Computed values

PET-OMat-S (machine-learned potential) run on CrPSiO [Pmc2₁, No. 26] (remark: not the ground state) finished: V/N = 18 Å³ per atom
rVV10 run on C7H8O2Te [P-1] finished: V/N = 11 Å³ per atom
PBEsol+D3 run on chalcopyrite silver indium telluride finished: V/N = 32 Å³ per atom [experiment: volume 33.02 Å³/atom (diffraction)]
vdW-DF3-opt2 run on SO₂ (sulfur dioxide) [Fm3̄m, No. 225] finished: V/N = 10 Å³ per atom [experiment: SO2 (Aea2): volume 18.45 Å³/atom (143 K, diffraction)]
DFT (PBEsol) run on ordered Hf₀.₅Zr₀.₅Zn₂ [Immm, No. 71] finished: V/N = 16 Å³ per atom
DFT (PBEsol) run on W₂Mo₂P₅As₃ [Cm, No. 8], pressure: 3 GPa finished: V/N = 15 Å³ per atom
DFT-LDA run on CsNa₂AsSe₄ [I4̄2m, No. 121] finished: V/N = 30 Å³ per atom
PET-OMat-S (machine-learned potential) run on ordered PbS₀.₂₅Te₀.₇₅ [P4/mmm, No. 123], [001] axis strained uniaxially by -1% finished: V/N = 33 Å³ per atom
rMS-RPBEl run on WZ indium arsenide, [0001] axis strained uniaxially by +2% finished: V/N = 30 Å³ per atom [experiment: unstrained InAs (F-43m): volume 27.79 Å³/atom (diffraction)]
DFT (PBEsol) run on InSnBi [Cm] finished: V/N = 30 Å³ per atom
DFT (r2SCAN) run on GdCdAsO [P4/nmm, No. 129] finished: V/N = 19 Å³ per atom
Stillinger-Weber (force field) run on HgZn3S2Te2 [R3m] finished: V/N = 25 Å³ per atom